First-principles data

Within DFT-r2SCAN, TiVGe in I4/mmm is found to have a near-Fermi-level density of states (DOS, window half-width ≈ 0.2 eV) of 0.519 states/eV per atom, a Drude plasma energy ħω_p averaged over directions of 3.828 eV, an ab-plane unscreened plasma frequency of 3.990 eV, a c-axis unscreened plasma energy of 3.479 eV, a direction-averaged resistivity scaling figure of merit (ρ_0λ) of 13.91 10⁻¹⁶ Ω m² and an ab-plane ρ × λ of 13.25 10⁻¹⁶ Ω m². Within DFT-HSE06, Ba2NbSnO6 in Fm-3m is found to have a formation enthalpy of -2.50 eV atom⁻¹. Within DFT-r2SCAN, Ta2Ti3Ni in R-3m is found to have a ρ_0λ along c of 12.57 10⁻¹⁶ Ω m². LaW2Si2C in P4/mmm was studied in OFR2, where its atomic volume equals 16.2 Å^3/atom. CaInO2Cl in C2/m was studied in DFT-r2SCAN, where its lowest q = 0 optical phonon frequency ν_opt (minus sign if imaginary) equals 80.77 cm⁻¹. Within r2SCAN+D4, Cu6MgAl in P-6m2 is found to have an atomic volume of 12.3 Å^3/atom. Within PET-MAD-S 1.6+D3(BJ) (machine-learned potential), WSTe in P-3m1 ((0001) biaxial strain, ε_∥ = +2.4%, ε_⊥ = 0) is found to have a strain energy E_s of 13.37 meV/atom and a mean in-plane stress (negative in compression) of 3.947 GPa. GeSi4 in Imma was studied in DFT-PBEsol, where its polycrystalline transverse sound velocity equals 4.467 km s⁻¹ and its Debye temperature from elastic constants equals 537.6 K. Within RS-DDH, Na2Li2CaP2 in R-3m (uniaxial strain ε = -2.4% along [1-100]) is found to have a theoretical band-gap energy of 1.96 eV. Within DFT-HSE06, Ga2BP3 in P3m1 is found to have a theoretical band-gap energy of 1.63 eV. TaMoAu2 in Cmmm was studied in MS-B86bl, where its atomic volume equals 16.5 Å^3/atom. Within MS-B86bl, K4SSe in P4/mmm is found to have an electron band mass of 0.38 m₀. NiCu3Ag2 in P-3m1 was studied in optB88-vdW, where its near-Fermi-level density of states (DOS, window half-width ≈ 0.2 eV) equals 0.477 states/eV per atom. Within DFT (LDA), SnGe2N4 in Imma (remark: doubtful: it includes the strain energy of another functional's geometry) is found to have a formation enthalpy of -0.18 eV atom⁻¹. N2Te3O in Cc was studied in r2SCAN+D3(BJ), where its density equals 5.871 g cm⁻³, its mean nearest-neighbour (NN) spacing equals 1.962 Å, its unit-cell edge length a equals 8.882 Å, its cell parameter along the c axis equals 6.915 Å, its β angle of the conventional unit cell equals 121.3 degrees and its mean first-shell distance ⟨R⟩ for the Te site equals 2.006 Å. Within DFT-PBEsol, Al4CO4 in Cmc21 (-1% uniaxial strain along [010]) is found to have an atomic volume of 12.4 Å^3/atom. As measured, unstrained Al4CO4 (Cmc21) has a volume of 12.46 Å³/atom (diffraction). Within DFT-r2SCAN, GdTaO4 (gadolinium orthotantalate) in P2/c (sheared by +4.5% between the [010] and [100] axes) is found to have a largest local spin magnetic moment μ_spin of 6.928 μ_B, a strain energy E_s of 5.801 meV/atom and a shearing stress of 3.255 GPa. Within DFT-HSE06, HfPtSi in F-43m (uniaxial strain ε = -1% along [001]) is found to have a theoretical band-gap energy of 1.77 eV. Na2PtSe2 in Cmc21 (+2.4% uniaxial strain along [010], other dimensions held) was studied in DFT-PBEsol (remark: without LO-TO splitting), where its highest Γ-point phonon frequency equals 222 cm⁻¹. B2 VRu in Pm-3m (+1% biaxial strain in the (110) plane) was studied in rev-vdW-DF2, where its atomic volume equals 13.5 Å^3/atom. Experiment gives unstrained VRu (Pm-3m) a volume of 13.50 Å³/atom (diffraction). NiAs-type baria was studied in rigid-ion Morse (force field), where its atomic volume equals 20.9 Å^3/atom. Within PET-OMAD-S (machine-learned potential), MgZrRu4 in F-43m (+3% biaxial strain in the (001) plane, other dimensions held) is found to have a lowest q = 0 optical phonon frequency ν_opt (minus sign if imaginary) of -29.99 cm⁻¹. Within AK13, Cd2SnGeN4 in I-4 is found to have an electron band mass of 0.12 m₀. TiIrCuGa in F-43m was studied in WC, where its formation enthalpy equals -0.51 eV atom⁻¹. SrSn2S3 in P-3m1 (in the CaSn2S3 lattice) was studied in DFT-HSE06, where its theoretical band-gap energy equals 0.82 eV. RbK2NaCl4 in P2/m was studied in DFT-HSE06, where its electron band mass equals 0.44 m₀. Within DFT-PBEsol, W6PtAl in Pm-3 is found to have a resistivity ρ at 300 K of 31.4 uOhm cm. Li5HF4 in R-3m was studied in DFT-r2SCAN, where its theoretical lowest direct band-gap energy E_dir equals 6.484 eV. Within DFT-r2SCAN, Sn6S3TeSe2 in Cm (remark: doubtful: the gap is so narrow that the bands may be inverted) is found to have a hole effective mass m_h* harmonically averaged over directions of 0.180 m₀. Within DFT-PBEsol, marcasite-type ruthenium dinitride is found to have an atomic volume of 8.8 Å^3/atom. Mn3Si in P4/mmm was studied in MACE-MPA-0 (machine-learned potential), where its formation enthalpy equals -0.30 eV atom⁻¹. Experimentally, Mn3Si (Fm-3m) has a formation enthalpy of -103 kJ/mol (298 K). Within r2SCANh, chalcopyrite AISe (biaxial ε_∥ = +1.5%, (110) plane) is found to have an atomic volume of 28.4 Å^3/atom. As measured, unstrained AgInSe2 (I-42d) has a volume of 27.00 Å³/atom (diffraction).